Calculated properties

Q: What does DFT-PBEsol give for ordered Ga$_{0.25}$Al$_{0.75}$N in P$\bar{4}$m2?
A: The c$_{33}$ is 278.8 GPa, the c$_{44}$ is 171.4 GPa, the Hill-averaged Poisson ratio is 0.257, the empirically predicted hardness H$_V$ is 17.43 GPa, the v$_L$ (polycrystal) is 9.375 km/s and the transverse wave speed c$_T$ in a polycrystalline solid is 5.365 km/s.

Task: estimate the DFT-PBEsol result for HgAl$_2$Te$_4$ in I$\bar{4}$.
Answer: c$_{33}$ 45.72 GPa, c$_{44}$ 25.13 GPa, Hill-averaged Poisson ratio 0.260, v$_L$ (polycrystal) 3.059 km/s, transverse wave speed c$_T$ in a polycrystalline solid 1.742 km/s and Debye temperature from elastic constants 182.2 K

Q: What does DFT-PBEsol give for 2H-AlN (at 4 GPa)?
A: The c$_{33}$ is 368.7 GPa, the c$_{44}$ is 113.1 GPa, the Hill-averaged Poisson ratio is 0.266, the v$_L$ (polycrystal) is 10.67 km/s, the transverse wave speed c$_T$ in a polycrystalline solid is 6.025 km/s and the Debye temperature from elastic constants is 918.4 K.
In experiments on AlN (P63mc) at ambient pressure, the transverse speed of sound is 6280 m/s (ceramic). In experiments on AlN (hexagonal, P63mc) at ambient pressure, the Poisson's ratio is 0.25 (ceramic) and the Debye temperature is 950 K (from elastic constants, from polycrystalline elastic constants). In experiments on AlN (wurtzite, P63mc) at ambient pressure, the C33 is 395 GPa, the C44 is 120 GPa (300 K) and the longitudinal speed of sound is 10127 m/s.

Task: estimate the DFT-PBEsol result for ordered Ga$_{0.5}$Al$_{0.5}$P in P3m1 (+2% uniaxial strain along [0001]).
Answer: c$_{33}$ 172.6 GPa, c$_{44}$ 38.19 GPa, strain energy per atom 4.076 meV atom⁻¹, longitudinal stress in uniaxial tension (+) or compression (−) 3.228 GPa, Hill-averaged Poisson ratio 0.252 and v$_L$ (polycrystal) 6.714 km/s

Q: What does DFT-PBEsol give for wurtzite GaN in P6$_3$mc (at 12 GPa)?
A: The c$_{33}$ is 443.4 GPa, the c$_{44}$ is 90.30 GPa, the Hill-averaged Poisson ratio is 0.306, the v$_L$ (polycrystal) is 7.702 km/s, the transverse wave speed c$_T$ in a polycrystalline solid is 4.071 km/s and the Debye temperature from elastic constants is 613.7 K.
As measured, GaN (P63mc) at ambient pressure has a C44 of 105 GPa (single crystal, 300 K), a Poisson's ratio of 0.255 (isotropic average of measured elastic constants), a longitudinal speed of sound of 7.799 km/s (single crystal, average of measured single-crystal elastic constants) and a transverse speed of sound of 4.44 km/s (from the single-crystal elastic constants). As measured, GaN (wurtzite, P63mc) at ambient pressure has a C33 of 381 GPa (single crystal, GaN substrate) and a Debye temperature of 600 K.

Q: What does DFT-PBEsol give for ordered AlP$_{0.5}$As$_{0.5}$ in P$\bar{4}$m2?
A: The c$_{33}$ is 117.6 GPa, the c$_{44}$ is 55.25 GPa, the Hill-averaged Poisson ratio is 0.272, the empirically predicted hardness H$_V$ is 6.454 GPa, the v$_L$ (polycrystal) is 6.666 km/s and the transverse wave speed c$_T$ in a polycrystalline solid is 3.732 km/s.

Q: What does DFT-PBEsol give for scheelite-type BaWO$_4$?
A: The c$_{33}$ is 82.92 GPa, the c$_{44}$ is 26.86 GPa, the Hill-averaged Poisson ratio is 0.323, the v$_L$ (polycrystal) is 3.865 km/s and the transverse wave speed c$_T$ in a polycrystalline solid is 1.975 km/s.

Q: What does DFT-PBEsol give for SrAg$_2$Si$_2$ in I4/mmm?
A: The c$_{33}$ is 152.7 GPa, the c$_{44}$ is 57.24 GPa, the Hill-averaged Poisson ratio is 0.256, the v$_L$ (polycrystal) is 4.946 km/s, the transverse wave speed c$_T$ in a polycrystalline solid is 2.831 km/s and the Debye temperature from elastic constants is 347.5 K.

Q: What does DFT-PBEsol give for ordered Hf$_{0.25}$Zr$_{0.75}$N in P4/mmm?
A: The c$_{33}$ is 607.3 GPa, the c$_{44}$ is 125.2 GPa, the Hill-averaged Poisson ratio is 0.252, the v$_L$ (polycrystal) is 7.367 km/s, the transverse wave speed c$_T$ in a polycrystalline solid is 4.240 km/s and the Debye temperature from elastic constants is 617.6 K.

Q: What does DFT-PBEsol give for InAlPSb in P3m1?
A: The c$_{33}$ is 119.2 GPa, the c$_{44}$ is 21.54 GPa, the Hill-averaged Poisson ratio is 0.302, the empirically predicted hardness H$_V$ is 3.871 GPa, the v$_L$ (polycrystal) is 4.459 km/s and the transverse wave speed c$_T$ in a polycrystalline solid is 2.376 km/s.

Task: estimate the DFT-PBE result for PbCdSe$_2$ in R$\bar{3}$m.
Answer: c$_{33}$ 78.74 GPa, c$_{44}$ 23.86 GPa, Hill-averaged Poisson ratio 0.324, v$_L$ (polycrystal) 3.317 km/s, transverse wave speed c$_T$ in a polycrystalline solid 1.691 km/s and Debye temperature from elastic constants 189.1 K

Task: estimate the DFT-PBEsol result for BeZnSe$_2$ in R3m (+0.5% biaxial strain in the (0001) plane).
Answer: c$_{33}$ 142.7 GPa, c$_{44}$ 33.68 GPa, strain energy per atom 0.304 meV atom⁻¹, mean in-plane normal stress in the tension-positive convention 0.734 GPa, Hill-averaged Poisson ratio 0.273 and v$_L$ (polycrystal) 4.924 km/s